{"compound": "rhombohedral thallium iodide (TlI)", "space_group": "No. 160", "measured": "TlI (Cmcm): band gap 2.8 eV", "method": "HSE06", "calculated lowest direct bandgap [eV]": 2.92}
{"compound": "monoclinic Co2Mn3F10", "space_group": "No. 12", "method": "r2SCAN+U", "calculated lowest direct bandgap [eV]": 3.53}
{"compound": "SrIBr", "space_group": "P4/nmm", "measured": "SrIBr (Pnma): optical gap 5.7 eV (78 K)", "method": "HSEsol", "calculated lowest direct bandgap [eV]": 4.70, "calculated SOC-corrected band gap [eV]": 4.36, "crystal density [g/cc]": 4.86, "decomposition energy ΔE_d (compound minus competing phases) [meV atom⁻¹]": 34}
{"compound": "triclinic MgFeF6", "space_group": "No. 2", "method": "r2SCAN+U", "calculated lowest direct bandgap [eV]": 0.74}
{"compound": "tetragonal potassium azide", "space_group": "No. 140", "method": "r2SCAN+rVV10", "calculated lowest direct bandgap [eV]": 4.67}
{"compound": "tetragonal TiWBr6", "space_group": "No. 84", "method": "r2SCAN+U", "calculated lowest direct bandgap [eV]": 1.39}
{"compound": "tetragonal BaCd2As2", "space_group": "No. 139", "measured": "BaCd2As2 (P-3m1): band gap 0.73 eV (powder, photoluminescence)", "method": "HSEsol", "calculated lowest direct bandgap [eV]": 0.52, "crystal density [g/cc]": 6.65, "decomposition energy ΔE_d (compound minus competing phases) [meV atom⁻¹]": 62}
{"compound": "orthorhombic Sr2Fe2O5", "space_group": "No. 65", "measured": "Sr2Fe2O5 (Ima2): band gap 2.0 eV (film, optical transmission edge)", "method": "HSE06", "calculated lowest direct bandgap [eV]": 3.58, "crystal density [g/cc]": 5.23}
{"compound": "half-Heusler LuAuSn", "method": "HSE06", "calculated lowest direct bandgap [eV]": 1.31}
{"compound": "Li3TaS4", "space_group": "P2/c", "method": "r2SCAN", "calculated lowest direct bandgap [eV]": 1.85}
{"compound": "rhombohedral manganese dioxide (MnO2)", "space_group": "No. 166", "measured": "MnO2 (pyrolusite, P42/mnm): band gap 0.25 eV", "method": "PBE", "calculated lowest direct bandgap [eV]": 1.46}
{"compound": "monoclinic ordered Na0.5Li0.5N3", "space_group": "No. 12", "system": "no spin", "method": "r2SCAN", "calculated lowest direct bandgap [eV]": 4.59}